First-principles data

Q: What does r2SCAN+rVV10 give for a two-dimensional (2D) nanosheet of 3R-tantalum(IV) selenide (2L)?
A: The WF is 5.58 eV.
In experiments on TaSe2 (P63/mmc), the work function is 5.5 eV (film, 4 layers, in-situ ultraviolet photoemission).

Q: What does r²SCAN give for a thin (001)-oriented layer of VB (vanadium monoboride) (thickness ≈ 9 Å, W substituted for the outermost V)?
A: The WF is 4.29 eV.

Q: What does WC give for the (010) surface of WVO4 [Cmmm] (6.9 Å film)?
A: The WF is 5.28 eV.

Q: What does rev-vdW-DF2 give for a sheet of MoSe2 [P21/m] (2 layers) (remark: doubtful: the result may have an error that comes from the set-up or the analysis)?
A: The WF is 5.32 eV.
In the lab, MoSe2 (hexagonal monolayer, P63/mmc) shows a work function of 4.35 eV (monolayer, film, 300 K, UPS).